{"compound": "Ge2As2Te5", "space_group": "No. 164", "system": "+1.5% uniaxial strain along [11-20]", "method": "DFT-LDA", "remark": "doubtful: the gap is so narrow that the bands may be crossed or inverted", "theoretical electronic band gap [eV]": 0.14}
{"compound": "double perovskite Ba2MnMoO6", "space_group": "Fm-3m", "method": "hybrid DFT (HSE06)", "theoretical electronic band gap [eV]": 1.63}
{"compound": "ScGaN2", "space_group": "No. 156", "method": "GW (G₀W₀@PBEsol)", "theoretical electronic band gap [eV]": 2.91}
{"compound": "Pb4SSe3", "space_group": "No. 123", "system": "-3% uniaxial strain along [001]", "method": "DFT (PBE)", "theoretical electronic band gap [eV]": 0.24}
{"compound": "PbSb2O6-type strontium metaantimonate", "system": "-1.2% biaxial strain in the (0001) plane", "measured": "unstrained SrSb2O6 (P-31m): band gap 5.0 eV (powder, optical)", "method": "DFT-LDA", "theoretical electronic band gap [eV]": 2.85}
{"compound": "NaLi2Sc3N3Cl3", "space_group": "Cm", "system": "+2.4% biaxial strain in the (010) plane, other dimensions held", "method": "hybrid DFT (HSE06)", "theoretical electronic band gap [eV]": 4.71}
{"compound": "Sn2GeSi3N8", "space_group": "No. 6", "system": "-2% biaxial strain in the (001) plane", "method": "DFT (PBEsol)", "theoretical electronic band gap [eV]": 1.96}
{"compound": "Li5SbO5", "space_group": "No. 12", "method": "HSE06@PBE", "theoretical electronic band gap [eV]": 4.78}
{"compound": "WN2 (tungsten dinitride)", "space_group": "No. 194", "method": "DFT (PBEsol)", "theoretical electronic band gap [eV]": 1.26}
{"compound": "Ba2WO5", "space_group": "No. 62", "measured": "band gap 3.9 eV (powder, UV-vis diffuse reflectance)", "method": "HSE06@PBE", "theoretical electronic band gap [eV]": 4.50}
{"compound": "ZnHgSeTe", "space_group": "No. 160", "system": "-4.5% biaxial strain in the (10-10) plane", "method": "DFT (PBEsol)", "theoretical electronic band gap [eV]": 0.00}
{"compound": "SrZrO3 (strontium zirconium trioxide)", "space_group": "No. 99", "system": "on the lattice of SrTiO3", "method": "GW (G₀W₀@LDA)", "theoretical electronic band gap [eV]": 5.53}
{"compound": "Ga2AlN3", "space_group": "P3m1", "system": "+2.4% uniaxial strain along [0001], other dimensions held", "measured": "Ga2AlN3 (alloy, P63mc): band gap 4.09 eV (film, photoluminescence peak)", "method": "DFT (PBEsol)", "theoretical electronic band gap [eV]": 2.07}
{"compound": "Hf2TiS3Se3", "space_group": "P3m1", "system": "+1.2% biaxial strain in the (0001) plane", "method": "r²SCAN0", "theoretical electronic band gap [eV]": 1.74}
{"compound": "Pb2HfZrO6", "space_group": "P4mm", "system": "+2% biaxial strain in the (100) plane", "method": "DFT-LDA", "theoretical electronic band gap [eV]": 2.06}
{"compound": "Pt3Cu", "space_group": "No. 47", "system": "+2.4% uniaxial strain along [001], other dimensions held", "method": "DFT (PBE)", "theoretical electronic band gap [eV]": 0.00}
{"compound": "cubic sodium tetraselenoantimonate", "method": "HSE06@PBE", "theoretical electronic band gap [eV]": 1.86}
{"compound": "TaNbMo2", "space_group": "No. 47", "method": "LAK", "theoretical electronic band gap [eV]": 0.00}
{"compound": "Zn2SSe", "space_group": "No. 115", "system": "+1.5% biaxial strain in the (100) plane", "method": "RPBE", "theoretical electronic band gap [eV]": 1.65}
{"compound": "GeSi5N8", "space_group": "Pm", "system": "+2.25% biaxial strain in the (001) plane", "method": "GFN1-xTB (tight binding)", "theoretical electronic band gap [eV]": 3.65}
{"compound": "GeTiO3", "space_group": "Pm-3m", "method": "GW (G₀W₀@PBE)", "theoretical electronic band gap [eV]": 3.14}
{"compound": "PbTi2SiO8", "space_group": "P3m1", "system": "at 2 GPa", "method": "PBEsol0", "theoretical electronic band gap [eV]": 4.21}
{"compound": "In2AuBi", "space_group": "No. 216", "method": "PBE+D3(BJ)", "theoretical electronic band gap [eV]": 0.00}
{"compound": "In5PAs4", "space_group": "No. 160", "method": "PBE0", "theoretical electronic band gap [eV]": 1.25}
{"compound": "MnVP2", "space_group": "No. 31", "system": "-1% uniaxial strain along [100]", "method": "AM05", "theoretical electronic band gap [eV]": 0.00}
{"compound": "Ga4SeS3", "space_group": "P3m1", "system": "+2.4% uniaxial strain along [1-100]", "method": "PBE+D3(BJ)", "theoretical electronic band gap [eV]": 1.11}
{"compound": "Ag3Cu5O4", "space_group": "No. 8", "system": "+3% biaxial strain in the (001) plane", "method": "HSE06+D3(BJ)", "theoretical electronic band gap [eV]": 1.39}
{"compound": "TiPtS4", "space_group": "No. 10", "method": "hybrid DFT (HSE06)", "theoretical electronic band gap [eV]": 0.88}
{"compound": "Al2AsP", "space_group": "No. 160", "method": "PBE0", "theoretical electronic band gap [eV]": 2.68}
{"compound": "InBAlN3", "space_group": "No. 4", "system": "-3.6% uniaxial strain along [010]", "method": "revTPSS", "theoretical electronic band gap [eV]": 2.19}
{"compound": "W3MoO12", "space_group": "I4mm", "system": "-2.4% biaxial strain in the (001) plane", "method": "PW91", "theoretical electronic band gap [eV]": 0.25}
{"compound": "PbTiO3 (lead(II) titanate)", "space_group": "No. 38", "system": "on the lattice of BaTiO3", "method": "DFT (PBEsol)", "theoretical electronic band gap [eV]": 2.04}